Calculated properties

Calculations on LaLuY2O6 in P3m1 with DFT (PBE) yield a calculated minimum direct band gap of 4.171 eV.
Calculations on a 2D slab of ZrNCl (+1.5% uniaxial strain in its plane, at right angles to a shortest lattice vector) with SevenNet-0 (machine-learned potential) yield a ΔE vs. the undeformed cell of 1.213 meV atom⁻¹ and a uniaxial stress (tension positive) of 1.337 N/m.
Calculations on Sr3Zr3In2N2 in P-4m2 with PET-MAD-S 1.6 (machine-learned potential) yield a volume of 23 Å³/atom.
With DFT (PBEsol), we obtain for Ti4TaHf3Si8 in Pm, No. 6 a mean bond length between the Ta site and its 7 nearest neighbours of 2.668 angstrom.
Calculations on ordered Ge0.5Si0.5O2 in C2, No. 5 with optB88-vdW yield a conduction-band effective mass of 1.50 m_0.
With DFT (PBEsol), we obtain for ordered Ba0.5Sr0.5H2 in P4/mmm, No. 123 a Debye temperature (elastic) of 309.2 K.
Calculations on ordered Hf0.25Ti0.75N in Cmmm, No. 65 (+2% biaxial strain in the (001) plane) with DFT (PBE) yield an electronic DOS in a window of about ±0.2 eV centered on the Fermi energy of 0.445 states/eV per atom.
With DFT (PBE), we obtain for ordered Na0.5Li0.5TaO3 in R32, No. 155 (+4.5% uniaxial strain along [1-100]) a ΔE vs. the undeformed cell of 14.65 meV atom⁻¹ and a stress along the uniaxial loading direction (positive for tension) of 8.460 GPa.
Calculations on 2H-AlCuO2 (-3% uniaxial strain along [0001]) with CHGNet 0.3.0 (machine-learned potential) yield a lowest zone-centre optic mode frequency (negative when imaginary) of 41.27 cm^-1.
With SevenNet-l3i5 (machine-learned potential), we obtain for AlGa2AsSb2 in P3m1, No. 156 a G_H of 20.08 GPa, a polycrystalline Young's modulus (Hill) of 52.00 GPa, a single-crystal elastic constant C11 of 68.20 GPa, a single-crystal elastic constant C12 of 27.25 GPa, a single-crystal elastic constant C13 of 27.22 GPa and a single-crystal elastic constant C33 of 81.43 GPa.
With PBE+D3(BJ), we obtain for rhombohedral InSe (at 4.5 GPa) a volume of 26 Å³/atom.
With rVV10, we obtain for BN in P6_3/mmc, No. 194 (+3.6% biaxial strain in the (0001) plane) a conduction-band effective mass of 0.55 m_0.
Calculations on TlSe-type InKS2 with DFT (PBEsol) (remark: without LO-TO splitting) yield an ω_max(Γ) of 334 cm^-1.
Measurements on AlF3 (R-3c) find a band gap of 11.0 eV (approximate value). With WC, we obtain for α-AlF3 in R-3c a calculated minimum direct band gap of 7.474 eV.
With DFT (PBEsol), we obtain for LiMgH2 in P4/mmm (at 10 GPa) a Debye temperature (elastic) of 627.4 K.
With HSE06@PBE, we obtain for GeSi2N4 in P2_1/m, No. 11 a calculated energy gap of 5.0 eV.
Experiment gives unstrained LiNbO3 (R-3c) a = 5.138, c = 13.499 Å (diffraction). Experiment gives unstrained LiNbO3 (R3c) a density of 4.64 g/cm³ (298 K). With DFT (PBEsol), we obtain for paraelectric LiNbO3 in R-3c (-3% biaxial strain in the (0001) plane) an a of 5.028 angstrom, a cell length c of 13.97 angstrom, a crystal density of 4.815 g cm⁻³, a mean nearest-neighbour distance of 1.895 angstrom, a shortest bond length from Li to its first coordination sphere of 1.876 angstrom and a distance from Li to its farthest first-shell neighbor of 1.876 angstrom.
With GW (G0W0@PBE), we obtain for BiMgKH6 in P3m1, No. 156 a calculated minimum direct band gap of 4.580 eV.
Calculations on SnCuCaO4 in I4mm, No. 107 with DFT (PBE) yield an E_f of -1.4 eV/atom.
In experiments on unstrained SrS (NaCl type, Fm-3m), the smallest direct gap is 4.83 eV (single crystal, 2 K, direct gap at X point). With HSE03, we obtain for rocksalt SrS (+1% uniaxial strain along [001]) a calculated minimum direct band gap of 3.754 eV.
With PET-MAD-S 1.6 (machine-learned potential), we obtain for B3AlP3As in P3m1, No. 156 a single-crystal elastic constant C44 of 74.55 GPa, a Poisson's ratio from the Hill-averaged bulk and shear moduli of 0.188, an empirically estimated Vickers hardness of 14.11 GPa, a longitudinal sound speed in the polycrystalline material of 8.532 km s⁻¹, a speed of sound (shear waves, polycrystal) of 5.288 km s⁻¹ and a Debye temperature (elastic) of 718.3 K.
With PET-OMat-S (machine-learned potential), we obtain for MnAu in Pm-3m (+1% uniaxial strain along [001], other dimensions held) a ΔE vs. the undeformed cell of 0.589 meV atom⁻¹ and a stress along the uniaxial loading direction (positive for tension) of 1.095 GPa.
Calculations on ordered ScGa0.5Al0.5Se3 in R3, No. 146 with HSE06 hybrid DFT yield a calculated energy gap of 1.8 eV.
Calculations on Au5CuSn6 in P-3m1 with r2SCAN meta-GGA yield a volume of 22 Å³/atom.
In experiments on NbC (Fm-3m) at ambient pressure, the zone-centre TO phonon is 17 THz (zone-centre optical mode, TO and LO not distinguished). Calculations on B1 NbC (at 4.5 GPa) with r2SCAN meta-GGA (remark: without LO-TO splitting) yield an ω_max(Γ) of 516 cm^-1.
With DFT (PBEsol), we obtain for AlCu2Ag2 in R3m, No. 160 (+3.6% uniaxial strain along [0001]) a ΔE vs. the undeformed cell of 7.522 meV atom⁻¹.
Calculations on WC-type MoP (+2.4% biaxial strain in the (0001) plane) with DFT (PBEsol) yield an ε_zz (z normal to the (0001) plane) of -1.459 %.
Calculations on YScAlN3 in P3m1 with DFT (PBEsol) (remark: doubtful: the gap is so narrow that the bands may be inverted) yield a conduction-band effective mass of 0.27 m_0.
Calculations on blue gold (In2Au) with DFT-LDA yield an electronic DOS in a window of about ±0.2 eV centered on the Fermi energy of 0.345 states/eV per atom and a Fermi velocity averaged over the Fermi surface of 11.33 10⁵ m/s.
Calculations on ordered Ga0.5Al0.5Sb in P3m1, No. 156 with DFT-LDA yield a single-crystal elastic constant C33 of 121.4 GPa and a single-crystal elastic constant C44 of 25.67 GPa.
With RPBE, we obtain for Co3Pd in C2/m (no spin) a calculated energy gap of 0.0 eV.
With DFT (PBE), we obtain for YTe in P-6m2 (+2.25% biaxial strain in the (0001) plane) an ε_zz (z normal to the (0001) plane) of -1.411 %.